First-principles data

Within r²SCAN, BeHg2STe2 (space group P63mc) is found to have a mean atomic volume of 28 A^3/atom. Within LDA, MnPbRb2S4 (space group I-42m) (remark: not the ground state) is found to have a maximum site-projected spin moment of 4.310 Bohr magnetons. Within PET-OMAD-S (machine-learned potential), MgSe2Zn (space group I-42d) is found to have a bulk elastic modulus of 53 GPa. Within LDA, PdSb2Sn (space group Cmmm) is found to have an electronic DOS in a window of about ±0.2 eV centered on the Fermi energy of 0.538 states/eV per atom and a mean Fermi velocity ⟨vF⟩ of 8.011 10⁵ m/s. La2Ru4ZnSi3 (space group P-4m2) was studied in MS1, where its electronic DOS in a window of about ±0.2 eV centered on the Fermi energy equals 0.428 states/eV per atom. In experiments on CsPbBr3 (orthorhombic, Pnma), the density is 4.87 g/cm³ (300 K). Within HSE06, cesium lead bromide (CsPbBr3) (space group Cmcm) is found to have an a of 4.538 angstrom, a b-axis length of 15.25 angstrom, a lattice constant c of 11.52 angstrom, a ρ_calc of 4.830 g cm⁻³, an average nearest-neighbour interatomic distance of 3.165 angstrom and an average distance between Br and its 2 nearest neighbours of 3.056 angstrom. Within SevenNet-l3i5 (machine-learned potential), BCIn2Ni4Rh2 (space group I4/mmm) is found to have a mean atomic volume of 13 A^3/atom. BaO6S2 (space group R3) was studied in rVV10 (remark: doubtful), where its lattice constant c equals 15.83 angstrom. STeTi (space group P-3m1) (-1.5% biaxial strain parallel to (0001)) was studied in rVV10, where its lowest zone-center optical phonon frequency (negative if imaginary) equals 32.16 1/cm. When unstrained BN (F-43m) is measured, the volume is 5.91 Å³/atom (diffraction). Within r²SCAN, cubic boron nitride ([001] axis strained uniaxially by +2.4%) is found to have a mean atomic volume of 6 A^3/atom. Within HSE06, WPd3 (space group I4/mmm) (at 10 GPa) is found to have a mean atomic volume of 14 A^3/atom. CoCuGa2 (space group I-4m2) was studied in RPA@r²SCAN (remark: doubtful: it includes the strain energy of another functional's geometry), where its formation enthalpy equals -0.1 eV per atom.